DFT results

Q: What does HSE give for ordered Ga0.5Al0.5P0.5Sb0.5 [R3m] ((10-10)-plane biaxial strain: -1.5%) (remark: doubtful: the step to a band edge, which was taken from another method's bands, may not hold here)?
A: The calculated band gap is 0.83 eV.

Task: estimate the DFT-LDA result for TiHfCN [R3m].
Answer: density of states within about 0.2 eV of the Fermi level 0.299 states/eV per atom and mean Fermi velocity 6.606 10⁵ m/s

Q: What does rigid-ion Morse (force field) give for ordered Sn0.5Ge0.25Si0.25O2 [Cmmm] (-1.5% biaxial (010) strain at constant perpendicular cell length)?
A: The energy relative to the unstrained cell is 10.78 meV/atom and the mean in-plane stress, positive in tension is -11.55 GPa.

Task: estimate the DFT-LDA result for Mg2Co3Ni3C2 [P-4m2].
Answer: energy of formation -0.19 eV per atom

Q: What does DFT-LDA give for α-Ge?
A: The Poisson's ratio (Hill average) is 0.215, the Vickers hardness (empirical estimate) is 7.631 GPa, the longitudinal speed of sound in a polycrystal is 5.067 km/s, the transverse speed of sound in a polycrystal is 3.053 km/s and the elastic Debye temperature is 357.4 K.
In experiments on it, the Poisson's ratio is 0.26 (diamond, 300 K), the microindentation hardness is 7.644 GPa, the longitudinal speed of sound is 5400 m/s, the transverse speed of sound is 3.207 km/s (cubic, 0 K) and the Debye temperature is 374 K (compiled low-temperature limit).

Task: estimate the GFN1-xTB (tight binding) result for Pd [Fm-3m] (-1% biaxial strain in the (001) plane).
Answer: energy relative to the unstrained cell -0.188 meV/atom and mean in-plane stress, positive in tension -0.248 GPa

Task: estimate the DFT-LDA result for 21R-ZnS (relaxed from R3m polymorph 1) (remark: doubtful: it includes the strain energy of another functional's geometry).
Answer: energy of formation -0.88 eV per atom
Measurements on ZnS (phase not stated) find a formation enthalpy of -206 kJ/mol (298 K).

Task: estimate the GGA-PBE result for V3InO6 [R3] (spins ferromagnetic).
Answer: largest spin moment on one atom 0.867 μB

Q: What does PW91 give for CoNi4Si10 [Immm]?
A: The density of states within about 0.4 eV of the Fermi level is 0.242 states/eV per atom.

Q: What does GGA-PBEsol give for cubic SrTiO3 [Pm-3m] (-1.5% uniaxial strain along [111])?
A: The volume is 11.8 Å³ per atom.
Measurements on unstrained SrTiO3 (Pm-3m) find a volume of 11.91 Å³/atom (diffraction).

Q: What does optB86b-vdW give for HfMo2N3 [C2/m] (under uniaxial strain of +1.6% in the [010] direction)?
A: The density of states within about 0.4 eV of the Fermi level is 0.364 states/eV per atom.

Q: What does GGA-PBE give for ordered Ge0.5Sn0.5O2 [Cmmm] (with the lattice vectors of GeTiO4)?
A: The static permittivity is 12.2.